crystal & symmetry & case & method & remark & result & experiment \\
\hline
WTaGeSi$_3$ & P4mm & +1.6% biaxial strain in the (100) plane & r2SCAN meta-GGA & - & density of states within about 0.2 eV of the Fermi level 0.228 states/eV per atom; energy relative to the unstrained cell 8.660 meV/atom; mean in-plane stress, positive in tension 6.095 GPa & - \\
Ga$_3$Rh$_2$Ru & P4/mmm & - & DFT-LDA & - & density of states within about 0.2 eV of the Fermi level 0.288 states/eV per atom & - \\
MoTi$_5$ & Cmmm & on the lattice of V5Mo & GGA-PBEsol & - & lowest optical phonon at the zone centre (negative if imaginary) 76.67 cm⁻¹ & - \\
InCuSe$_2$ & P3m1 & - & GGA-PBEsol & - & volume 24 Å³/atom & InCuSe2 (I-42d): volume = 24.24 Å³/atom (diffraction) \\
ZnRh2O4 & Fd-3m & - & r2SCAN meta-GGA & without LO-TO splitting & top optical phonon 620 cm-1 & - \\
LaCO & C2/m & - & HSE06 hybrid DFT & - & lattice constant a 7.055 Å; lattice constant b 3.992 Å; lattice constant c 7.341 Å; density 5.387 g/cm³; mean distance to the nearest neighbour 2.010 Å; β of the conventional cell 95.37 ° & - \\
LuTeCl & P4/nmm & - & PBEsol+U & - & lowest optical phonon at the zone centre (negative if imaginary) 63.65 cm⁻¹ & - \\
TiAu5 & Cmmm & at 5 GPa & DFT-LDA & - & density of states within about 0.2 eV of the Fermi level 0.816 states/eV per atom; spin polarisation near the Fermi level 16.67 %; largest spin moment on one atom 0.301 μB & - \\
AsP$_3$Te$_6$ & Cm & - & mBEEF & doubtful: the gap is so narrow that the bands may be inverted & mean electron mass 0.19 m_e & - \\
AlZnBSe$_4$ & I$\bar{4}$ & - & r2SCAN meta-GGA & - & energy of formation -0.7 eV/atom & - \\
BiAuPt$_6$ & Fm$\bar{3}$m & - & DFT-LDA & - & density of states within about 0.2 eV of the Fermi level 0.877 states/eV per atom & - \\
In$_3$TlH$_4$O$_4$ & P1 & - & r2SCAN+D3(BJ) & - & mean electron mass 0.35 m_e & - \\